Crystal  Symmetry  Case  Functional  Remark  Result  experimental value
Pb₃CdSeTe₃  Amm2  (010) facet, d_slab = 13.2 Å  HISS  doubtful: the cell's symmetry or starting geometry may have kept it from a lower structure  calculated Eg (direct) 0.970 eV  -
CsScS₂  P6₃/mmc  (112̄0) facet, d_slab = 7.7 Å  HSE  -  calculated Eg (direct) 3.234 eV  -
CdZrF₆  Fm3̄m  (001) facet, d_slab = 4.2 Å  GGA-PBEsol  -  calculated Eg (direct) 4.469 eV  -
kermesite (Sb₂OS₂)  -  nanosheet, layer number N = 1  r²SCAN  -  calculated Eg (direct) 2.216 eV  -
YS₂  C2/m  (010) facet, d_slab = 6.4 Å  GGA-PBEsol  -  calculated Eg (direct) 1.607 eV  -
TiGeO₄  P2₁/c  (001) facet, d_slab = 9.8 Å  r2SCAN+rVV10  -  calculated Eg (direct) 2.403 eV  -
Na₂HfI₆  R3̄  -  HSE06+D3  -  calculated Eg (direct) 3.203 eV  -
VMoTaO6  P-421m  (001) surface, 17.1 Å film  HSE12  doubtful  calculated Eg (direct) 0.708 eV  -
Sr₄GaBi  C2/c  (001) facet, d_slab = 12.3 Å  HSE12  -  calculated Eg (direct) 0.365 eV  -
Sr₂CdSb₂  Cmc2₁  -  TASK  -  calculated Eg (direct) 1.571 eV  -
In₂SnTeO₈  Cmmm  (100) facet, d_slab = 10.0 Å  HISS+SOC  doubtful: the gap is so narrow that the bands may be crossed or inverted  calculated Eg (direct) 0.123 eV  -
YCu₃P₂  P3̄m1  (112̄0) facet, d_slab = 3.9 Å  r²SCAN  -  calculated Eg (direct) 0.801 eV  -
CsRbHOCl  Cm  (010) surface, 12.9 Å film  HSEsol  -  calculated Eg (direct) 3.498 eV  -
K₂CdSnS₄  I4̄  (100) facet, d_slab = 10.9 Å  HSE  -  calculated Eg (direct) 2.917 eV  -
TiSn₃S₂Se₆  Cm  -  HSE06+D3  -  calculated Eg (direct) 1.389 eV  -
PbCd₂STe₂  P3m1  -  sX-LDA  -  calculated Eg (direct) 1.735 eV  -
SrTeO₄  -  (100) surface slab, ~8 Å thick  HISS  -  calculated Eg (direct) 3.795 eV  -
Cd3S2Se  Cc  (010) surface, 10.9 Å film  TM  -  calculated Eg (direct) 1.478 eV  -
Cs₃H₂F  Immm  -  HISS+SOC  -  calculated Eg (direct) 4.204 eV; orientationally averaged effective hole mass (harmonic average) 1.224 m0  -
TiSnS₃Se  Cm  nanosheet, number of layers: 2  r2SCAN+D3(BJ)  doubtful: the gap is so narrow that the bands may be crossed or inverted  calculated Eg (direct) 0.839 eV  -
AgAlSe₂  R3̄m  (101̄0) facet, d_slab = 6.4 Å  HSE12  -  calculated Eg (direct) 0.996 eV  bulk AgAlSe2 (I-42d): band gap = 2.55 eV
YSc₂N₃  Cmcm  (100) facet, d_slab = 11.4 Å  HSE  -  calculated Eg (direct) 1.908 eV  -
B5PAs3Sb  R3m  (11-20) surface, 6.8 Å film  MS-PBEl  -  calculated Eg (direct) 1.012 eV  -
In₂GaAs₂Sb  I4̄m2  (100) facet, d_slab = 4.3 Å  HSE  -  calculated Eg (direct) 1.247 eV  -